| crystal | symmetry | system | method | remark | result | expt. |
|---|---|---|---|---|---|---|
| RuAl2 | I4/mmm | Pt_Al defect, 1 in 18 | r2SCAN | - | cell parameter a 3.078 angstrom; unit-cell parameter c 8.769 angstrom; average distance from the impurity site to the 14 nearest atoms 2.831 angstrom; change in average atomic volume 1.035 % | - |
| In5NP3As | Cm | - | PET-OMAD-S+D3(BJ) (machine-learned potential) | - | elastic Debye temperature θD 279.4 K | - |
| V2CrS6 | P-1 | In_Cr defect, 1 in 4 | LDA | doubtful: it includes the strain energy of another functional's geometry | substitution energy 2.54 eV | - |
| ordered Ba2.5Sr0.5Zn3Ga | P1 | close pair | r2SCAN+SOC | - | density of states N(E) averaged over approximately EF ± 0.4 eV 0.765 states/eV per atom | - |
| Ba4BiTeO | P21/m | Va_Ba^0 defect (14-fold site), 28-atom cell | GAM | - | density of states N(E) averaged over approximately EF ± 0.4 eV 0.493 states/eV per atom | - |
| Ti5GaSb2 | I4/mcm | (101) surface, 11.5 Å film | N12 | - | density of states N(E) averaged over approximately EF ± 0.2 eV 1.197 states/eV per atom | - |
| monoclinic wolframite-type CuWO4 | P2/c | (010) surface, 16.6 Å film | r2SCAN | not the ground state; doubtful: two programs disagree under PBEsol | magnetization M 0.17 Bohr magnetons per atom | - |
| AgPSe | Pnma | (100) surface, 12.3 Å film | r2SCAN | - | density of states N(E) averaged over approximately EF ± 0.2 eV 0.143 states/eV per atom | - |
| (110)-oriented ordered Hg0.5Zn0.5Se0.5Te0.5 surface | Pmn21 | 7.7 Å film | r2SCAN | - | valence band maximum below the vacuum level 5.59 eV | - |
| ordered Mg0.25Cd0.5Zn0.25Te | Pmm2 | Be_Mg defect, 1 in 4 | BEEF-vdW | doubtful: it includes the strain energy of another functional's geometry | substitution energy 1.38 eV | - |
| (010)-oriented BaI4 surface | P-1 | 15.7 Å film | LDA | - | E_vac − E_CBM 4.49 eV | - |
| ordered Cd0.5Hg0.5Se0.5Te0.5 | Pmc21 | - | HISS | - | calculated energy gap 0.98 eV | - |
| Mg2YCu9 | R-3m | - | HSE06 | - | formation energy per atom -0.16 eV per atom | - |
| YBiO3 | R3c | Si_Bi defect, 1 in 6 | HSE06 | - | calculated widest band gap in the vicinity of the Fermi level 2.618 eV; calculated energy separation between the highest filled and lowest empty states 2.618 eV; net spin magnetic moment per cell 1 μ_B; maximum spin magnetic moment on a single atom 0.290 μ_B | YBiO3 (defective fluorite-type cubic, Fm-3m): smallest direct gap 3.6 eV (film, spectroscopic ellipsometry and optical transmission) |
| Sn3GeSi2 | Cm | Ge_Sn^0 defect (next to 1 Ge and 3 Sn), 36-atom cell | r2SCAN | - | density of states N(E) averaged over approximately EF ± 0.4 eV 0.053 states/eV per atom | - |
| Be3ZnTeS3 | R3m | - | PBEsol | - | ρ 3.800 g/cm3; average nearest-neighbor distance 2.193 angstrom; cell parameter a 7.321 angstrom; unit-cell parameter c 8.932 angstrom; mean interatomic distance between tellurium and its 4 nearest neighbouring atoms 2.389 angstrom; mean interatomic distance between sulfur and its 4 nearest neighbouring atoms 2.196 angstrom | - |